Calculated properties

At the DFT (LDA) level, the indium aluminum phosphide InAlP2 (space group R3m) (remark: doubtful: the result may owe much to the strain of another method's geometry) shows a theoretical band gap of 1.16 eV. When Al0.5In0.5P (alloy, F-43m) is measured, the smallest direct gap is 2.61 eV (film, 6e+17 carriers per cm³, p-type cladding layer in laser structure, photoreflectance).
According to evGW0@r2SCAN, the cesium rubidium sodium phosphide CsRb3Na2P2 (space group P3m1) has a theoretical band gap of 1.05 eV.
At the DFT-PBEsol level, CdZn3O4 (space group Pmm2) shows a theoretical band gap of 0.20 eV. In the lab, CdZn3O4 (alloy, P63mc) shows a band gap of 2.46 eV (film, near-band-edge luminescence).
At the HISS level, the barium strontium tin oxide Ba2SrSnO (space group P4/mmm) shows a theoretical band gap of 0.00 eV.
At the DFT-HSE06 level, TiMo intermetallic (space group Cmmm) shows a theoretical band gap of 0.00 eV.
According to r2SCAN+rVV10, the vanadium chromium selenide VCrSe4 (space group P2/m) has a theoretical band gap of 0.00 eV.
According to DFT-HSE06, the beryllium magnesium selenide Be2Mg3Se5 (space group R3m) has a theoretical band gap of 3.66 eV.
At the rev-vdW-DF2 level, NbZr3C2N2 (space group P-6m2) shows a theoretical band gap of 0.00 eV.
According to TASK, Cu2InGaS4 (space group I-4) (-1.5% uniaxial strain along [110]) has a theoretical band gap of 1.42 eV.
At the DFT-HSE06 level, the barium platinum phosphide Ba4PtP (space group P2/m) (-0.5% biaxial strain in the (010) plane) shows a theoretical band gap of 0.00 eV.
At the rev-vdW-DF2 level, ZrHfCTe (space group P6_3mc) shows a theoretical band gap of 0.00 eV.
According to DFT-HSE06, the lanthanum cobalt lead silicide LaCo2PbSi (space group I4mm) has a theoretical band gap of 0.00 eV.
According to DD-r2SCANH, the lutetium yttrium aluminum oxide Lu2YAlO6 (space group R-3) has a theoretical band gap of 6.64 eV.
At the rSCAN level, Ga2BP3 (space group Cmc21) (+1.5% uniaxial strain along [010], other dimensions held) shows a theoretical band gap of 1.29 eV.
At the revPBE0 level, argutite (GeO2) (+0.8% uniaxial strain along [001]) shows a theoretical band gap of 4.38 eV. In experiments on unstrained GeO2 (rutile, P42/mnm), the band gap is 4.68 eV.
According to DFT (LDA), Sc2HgSeTe3 (space group P1) has a theoretical band gap of 0.93 eV.
According to r2SCAN50, SnCuLiMgSe4 (space group I-4) has a theoretical band gap of 4.53 eV.
At the PBE0 level, monoclinic HfO2 shows a theoretical band gap of 6.42 eV. Experimentally, it has a band gap of 5.8 eV (monoclinic).
At the DFT-HSE06 level, InBiSb2Se6 (space group Imm2) shows a theoretical band gap of 0.00 eV.
At the HISS level, Hf3ZrZn2In2 intermetallic (space group I4mm) shows a theoretical band gap of 0.00 eV.
According to DFT-HSE06, InGa3AsSb3 (space group R3m) (-4.5% biaxial strain in the (0001) plane) has a theoretical band gap of 0.00 eV.
At the DFT-HSE06 level, GdSH (space group P63/mmc) shows a theoretical band gap of 2.46 eV.
According to DFT-HSE06, MgTiIrGa intermetallic (space group F-43m) (-1% uniaxial strain along [111]) has a theoretical band gap of 1.65 eV.
According to DFT-HSE06, the zirconium niobium molybdenum nitride Zr2NbMoN4 (space group Pmm2) has a theoretical band gap of 0.00 eV.
At the PBE0 level, calcite-type ZnCO3 (-2% biaxial strain in the (11-20) plane) shows a theoretical band gap of 6.58 eV.
At the GW (G0W0 from HSE06) level, the magnesium zirconium sulfide Mg6ZrS8 (space group Fm-3m) shows a theoretical band gap of 3.72 eV.
At the PBEsol+DMFT level, the manganese germanide Mn2Ge (space group I4/mmm) shows a theoretical band gap of 0.00 eV.
At the DFT-HSE06 level, rock salt MgTe shows a theoretical band gap of 1.04 eV. Measurements on MgTe (phase not stated) find a band gap of 3.5 eV (approximate).
According to DFT-r2SCAN, Rh2Zr2AsP (space group P-4m2) has a theoretical band gap of 1.48 eV.
According to DFT-r2SCAN, SrCaRh2Sn2 intermetallic (space group Imma) has a theoretical band gap of 0.00 eV.
At the TM level, Nb (space group Fddd) shows a theoretical band gap of 0.00 eV. Experiment gives Nb (phase not stated) a band gap of 0 eV (a metal, no gap).
According to DD-r2SCANH, CsNaAg2Te2 (space group P-3m1) has a theoretical band gap of 1.44 eV.